DFT results

SrAl2HfO6 (#121), on the lattice of BaAl2HfO6 by HSE06@PBE → theoretical band gap 5.0 eV
CsCu3S2 (#164) by HSE06 → theoretical smallest direct gap 2.723 eV
K5AuAs2 (#194), -0.8% biaxial strain in the (10-10) plane by PBEsol → theoretical band gap 0.4 eV
2H-WSe2, +1.5% biaxial strain in the (0001) plane by PBE+D3(BJ) → strain normal to the (0001) plane -0.561 %
B1 CdTe, -0.5% biaxial strain in the (001) plane by LDA (remark: doubtful: it includes the strain energy of another functional's geometry) → energy relative to the unstrained cell -1.376 meV/atom
rhombohedral double perovskite Ba2BiSbO6, +1.6% biaxial strain in the (10-10) plane by WC → theoretical band gap 1.5 eV
MgW (#65), -2% biaxial strain in the (010) plane by WC → density of states within about 0.2 eV of the Fermi level 0.542 states/eV per atom
PtNiSi2 (#26), -2.25% biaxial strain in the (001) plane, other dimensions held by RPBE (remark: doubtful: it includes the strain energy of another functional's geometry) → energy relative to the unstrained cell 28.71 meV/atom
Cs2TaNbO6 (#25), -3.6% biaxial strain in the (001) plane, other dimensions held by WC (remark: doubtful) → hole mass (harmonic mean over directions) 1.488 m_e
HfZr (#166) by PBE → density of states within about 0.2 eV of the Fermi level 1.529 states/eV per atom, mean Fermi velocity 4.451 10⁵ m/s, shear modulus (Hill average) 36.80 GPa, Young's modulus (Hill average) 98.59 GPa, energy relative to the P-6m2 structure 62.57 meV/atom, Poisson's ratio (Hill average) 0.340
10H-ZnS (P63mc), started as P63mc by PET-OMat-S (machine-learned potential) → volume 20 Å³/atom; vs lab value: volume 19.76 Å³/atom (10-layer polytype, diffraction)
MgZnGe2O6 (#146) by MACE-MPA-0 (machine-learned potential) → shear modulus (Hill average) 96.79 GPa, Young's modulus (Hill average) 246.4 GPa, elastic constant C11 340.6 GPa, elastic constant C12 133.4 GPa, elastic constant C13 98.32 GPa, elastic constant C33 297.6 GPa